DFT results

According to DFT-PBEsol, scheelite-type ScVO4 [I41/a] (-0.75% biaxial strain in the (001) plane) has a computed electronic band gap of 2.4 eV. In experiments on unstrained ScVO4 (I41/amd), the optical gap is 3.49 eV (77 K, lowest band of the luminescence excitation spectrum).
According to rVV10, Hf2TiSe3Te3 [P3m1] (+4.5% uniaxial strain along [11-20], other dimensions held) has a computed electronic band gap of 0.0 eV.